Calculated properties

Task: estimate the r²SCAN result for CsCl-type nickel monoaluminide (remark: doubtful: it includes the strain energy of another functional's geometry).
Answer: formation energy -0.7 eV/atom
Measurements on it find a formation enthalpy of -118.4 kJ/mol.

Q: What does PBE+U give for Ca<sub>2</sub>MnGaO<sub>5</sub> (space group Cc)?
A: The formation energy is -2.7 eV/atom.

Q: What does r²SCAN give for rock-salt yttrium monosulfide?
A: The formation energy is -2.3 eV/atom.

Q: What does PBE give for LuAlO3 (space group R-3c)?
A: The formation energy is -3.2 eV/atom.

Task: estimate the PBE result for LiAlPBr (space group P6<sub>3</sub>mc) (remark: doubtful: it includes the strain energy of another functional's geometry).
Answer: formation energy -0.2 eV/atom

Q: What does MACE-MPA-0 (machine-learned potential) give for TaNb4P5 (space group C2/m)?
A: The formation energy is -0.6 eV/atom.

Q: What does PBE give for ZrNbTi<sub>2</sub>O<sub>8</sub> (space group C222)?
A: The formation energy is -3.0 eV/atom.

Task: estimate the PBEsol result for InTlTe (space group Pnma).
Answer: formation energy -0.2 eV/atom

Task: estimate the r²SCAN result for ordered Al<sub>0.5</sub>Ga<sub>0.5</sub>As (space group P4/mmm).
Answer: formation energy -0.2 eV/atom

Q: What does PBE give for TaIrCo2 (space group P4/mmm)?
A: The formation energy is -0.4 eV/atom.

Task: estimate the MACE-MPA-0+D3(BJ) (machine-learned potential) result for ordered Hf<sub>0.5</sub>Ti<sub>0.5</sub>O<sub>2</sub> (space group P-4m2).
Answer: formation energy -3.4 eV/atom
As measured, HfTiO4 (orthorhombic alpha-PbO2 type, disordered, Pbcn) has a formation enthalpy of -2034 kJ/mol (powder, 298 K, oxide-melt solution calorimetry with tabulated oxide enthalpies).

Task: estimate the PET-OMAD-S (machine-learned potential) result for Cd<sub>2</sub>Bi (space group P6<sub>3</sub>/mmc).
Answer: formation energy 0.1 eV/atom

Q: What does PET-OMat-S (machine-learned potential) give for ZnRuP<sub>2</sub> (space group R3m)?
A: The formation energy is -0.1 eV/atom.

Task: estimate the PBE+D3(BJ) result for ordered Si<sub>0.5</sub>Ge<sub>2.5</sub>N<sub>4</sub> (space group Pm) (remark: doubtful: it includes the strain energy of another functional's geometry).
Answer: formation energy -0.3 eV/atom

Task: estimate the PBE result for ordered ZrGe<sub>0.5</sub>Si<sub>1.5</sub> (space group C2) (remark: doubtful: it includes the strain energy of another functional's geometry).
Answer: formation energy -0.5 eV/atom

Task: estimate the PBEsol result for YSc4InN6 (space group Cm).
Answer: formation energy -1.6 eV/atom

Task: estimate the PBE result for SrCaHf<sub>2</sub>O<sub>6</sub> (space group P4/mmm).
Answer: formation energy -3.3 eV/atom

Q: What does LDA give for SrPbBr<sub>4</sub> (space group P4/nmm) (remark: doubtful: it includes the strain energy of another functional's geometry)?
A: The formation energy is -1.6 eV/atom.

Task: estimate the PBEsol result for TiTa<sub>3</sub>O<sub>8</sub> (space group P2/m).
Answer: formation energy -2.8 eV/atom

Task: estimate the LDA result for Li<sub>2</sub>NaBi (space group Fm-3m).
Answer: formation energy -0.6 eV/atom

Q: What does RPBE give for LaLuO<sub>3</sub> (lanthanum lutetium oxide) (space group P3m1)?
A: The formation energy is -3.3 eV/atom.

Q: What does MACE-MPA-0 (machine-learned potential) give for Sn<sub>2</sub>HfTiO<sub>6</sub> (space group I4mm)?
A: The formation energy is -2.5 eV/atom.

Task: estimate the rev-vdW-DF2 result for ordered Mo<sub>0.5</sub>W<sub>0.5</sub>Se<sub>2</sub> (space group P-6m2) (remark: doubtful: it includes the strain energy of another functional's geometry).
Answer: formation energy -0.6 eV/atom

Task: estimate the SevenNet-0 (machine-learned potential) result for Cs<sub>2</sub>CuBiF<sub>6</sub> (space group P4/mmm).
Answer: formation energy -2.2 eV/atom

Task: estimate the rSCAN result for cubic zirconia (space group Fm-3m) (remark: doubtful: it includes the strain energy of another functional's geometry).
Answer: formation energy -3.8 eV/atom
In experiments on ZrO2 (phase not stated), the formation enthalpy is -258.2 kcal/mol (298 K).

Q: What does RPBE give for Mo<sub>2</sub>Pt<sub>2</sub>Cu (space group I4mm)?
A: The formation energy is -0.2 eV/atom.

Task: estimate the PBE result for Na2Li2OSe (space group R-3m).
Answer: formation energy -1.0 eV/atom

Task: estimate the LAK result for HgZnBiBr (space group P3m1) (remark: doubtful: it includes the strain energy of another functional's geometry).
Answer: formation energy -0.2 eV/atom

Q: What does vdW-DF2 give for Hf<sub>2</sub>Zr<sub>2</sub>NbN<sub>5</sub> (space group R-3m)?
A: The formation energy is -1.7 eV/atom.

Task: estimate the PBE result for In7P4As3 (space group Cm) (remark: doubtful: it includes the strain energy of another functional's geometry).
Answer: formation energy -0.2 eV/atom

Task: estimate the PET-OMat-S (machine-learned potential) result for WS<sub>2</sub> (tungsten disulfide) (space group Pa-3) (remark: doubtful: it includes the strain energy of another functional's geometry).
Answer: formation energy -0.1 eV/atom
As measured, WS2 (P63/mmc) has a formation enthalpy of -259.41 kJ/mol (298 K).

Task: estimate the PBE+U result for Ba<sub>3</sub>VRu<sub>2</sub>O<sub>9</sub> (space group P6<sub>3</sub>/mmc).
Answer: formation energy -2.5 eV/atom